Formula, Symmetry, Case, Theory, Remark, Result, experiment
NbCl5 (niobium pentachloride), C2/m, -, r²SCAN+rVV10, -, V/N 26 Å³/atom, NbCl5 (P21/c): volume = 26.72 Å³/atom (diffraction)
BaTiB2O6, Cm, -, r²SCAN, -, r2SCAN high-frequency relative permittivity 3.31, -
SbTeCl, P3m1, -, r²SCAN+rVV10 with independent particles and r²SCAN+rVV10's gap, -, IPA optical dielectric constant 11.04; spread of the absorption onset energy E_onset between polarisations 0.30 eV, -
Na2LiI3, Cmc2_1, -, r²SCAN+rVV10, -, theoretical minimum direct band gap 4.07 eV, -
Y3Pd4, R-3, -, r²SCAN, -, theoretical bandgap 0.0 eV, -
Mg4HgO5, P3m1, -, r²SCAN, -, V/N 11 Å³/atom, -
ZrTaN2, P6_3/mmc, -, r²SCAN, -, V/N 11 Å³/atom, -
tetragonal copper manganese arsenide, -, -, GGA-PBE, -, total magnetic moment per atom 0.0 μB/atom, -
CuTiS2, R3m, -, anisotropic Eliashberg theory in PBEsol, -, critical temperature within the anisotropic Migdal–Eliashberg formalism 3.8 K, -
HgICl, Pmm2, -, r²SCAN+D4, -, density ρ 5.77 g/cm^3, -
D022 hafnium trialuminide, I4/mmm, -, GGA-PBEsol, -, logarithmic average phonon frequency ω_log 23.2 meV; λ⟨ω²⟩ 159 meV², -
BaCoTi2O6, Pmmm, -, r²SCAN+U, -, E_f -2.8 eV per atom, -
ErMoC2, Pnma, -, r²SCAN, -, V/N 13 Å³/atom, -
ZnAl2As4, Pna2_1, "temperature: 300, bands: hse06, carriers: holes, doping: 19", "strained cells' levels (r²SCAN, without spin-orbit coupling)", -, hole deformation potential 1.4 eV, -
Cs2LiBiO4, I-4, -, r²SCAN, -, total magnetic moment per atom 0.0 μB/atom, -
La2NCl3, Ibam, -, r²SCAN, without LO-TO splitting, highest optical phonon frequency at Γ 559 cm^-1, -